Simulation summary

TaRuSb (F-43m), on the lattice of ZrRuSb; DFT (PBEsol) (remark: without LO-TO splitting); highest optical phonon frequency at Γ: 204 cm-1
TaNbC2 (P-6m2); DFT (r2SCAN); formation energy: -0.28 eV atom⁻¹
tetragonal Ti₂Ag (I4/mmm, tetragonal), in the unit cell of Zr₂Ag; DFT (PBEsol) (remark: doubtful); density of electronic states g(E) within roughly 0.2 eV on either side of the Fermi level: 0.670 states/eV per atom
L10 PdCd; AM05; volume: 16.5 Å³/atom [measured: volume 16.64 Å³/atom (diffraction)]
hexagonal Ru₃Cu (P6̄m2, hexagonal); DFT (r2SCAN); incompressibility: 268 GPa
hexagonal Os (osmium) (P6₃/mmc, hexagonal); PBE+rVV10L (remark: doubtful); Fermi velocity averaged over the Fermi surface: 7.756 10⁵ m/s
zinc-blende cadmium telluride; PBE+D3(BJ)+SOC; computed smallest direct gap: 0.440 eV [measured: band gap 1.5 eV (sphalerite, at Γ)]
MoRuRhAl (P4mm); PET-OMat-S (machine-learned potential); Voigt–Reuss–Hill shear modulus: 110.8 GPa; VRH-averaged elastic modulus E: 285.7 GPa; elastic constant C11: 377.2 GPa; elastic constant C12: 116.0 GPa; elastic constant C13: 188.8 GPa; elastic constant C33: 295.9 GPa
tetragonal NiAgCu₂ (I4/mmm, tetragonal); DFT (r2SCAN) (remark: without LO-TO splitting); highest optical phonon frequency at Γ: 242 cm-1
wulfenite (lead molybdate) (I4₁/a, tetragonal); DFT-LDA; volume: 13.9 Å³/atom [measured: volume 14.88 Å³/atom (diffraction)]
cubic ordered Cs₀.₇₅Na₀.₂₅F (Pm3̄m, cubic); DFT (PBE); incompressibility: 23 GPa
trigonal MoVC (P3m1, trigonal), in the unit cell of TaVC; DFT (r2SCAN); resistivity ρ at 300 K: 15.5 μΩ-cm
3R-silver indium oxide; DFT (PBEsol); volume: 14.6 Å³/atom [measured: volume 14.63 Å³/atom (diffraction)]
wurtzite ZnS (P63mc), -1% biaxial strain in the (0001) plane; DFT (PBEsol); strain perpendicular to the (0001) plane: 0.640 %
Al4AsP3 (P-43m); GFN1-xTB (tight binding); volume: 21.4 Å³/atom
tetragonal CaSi₂ (calcium disilicide) (I4/mmm, tetragonal); WC; computed bandgap energy: 0.00 eV [measured: CaSi2 (Cc type, tetragonal): band gap 0 eV (a metal, no gap)]
orthorhombic SrGa₄ (Fmmm, orthorhombic); DFT (PBEsol); incompressibility: 57 GPa
cubic Sr₃MgO₄ (Pm3̄m, cubic); PET-OMAD-S+D3(BJ) (machine-learned potential) (remark: doubtful: the cell and its end members may not have kept one structure); formation energy referenced to the Fm3̄m phases of SrO and MgO: 216.0 meV per atom
zinc-blende GaAs (F-43m), -1.5% biaxial strain in the (111) plane; DFT (PBEsol); E_strained − E_unstrained: 5.371 meV per atom; half-trace of the in-plane stress tensor (compression negative): -2.540 GPa
tetragonal AuInSn (P4/nmm, tetragonal); SevenNet-0 (machine-learned potential); wavenumber of the lowest-lying optical phonon at the Brillouin zone centre (negative if imaginary): 28.16 cm-1
zinc-blende boron antimonide; r2SCAN+D3(BJ); computed smallest direct gap: 3.057 eV
hcp cadmium; PW91; volume: 22.1 Å³/atom [measured: volume 21.59 Å³/atom (diffraction)]
wurtzite boron phosphide (P6₃mc, hexagonal); vdW-DF-cx; volume: 11.9 Å³/atom [measured: BP (F-43m): volume 11.68 Å³/atom (diffraction)]
Mo2SbP (P-6m2); PET-MAD-S 1.6 (machine-learned potential); formation energy: -0.22 eV atom⁻¹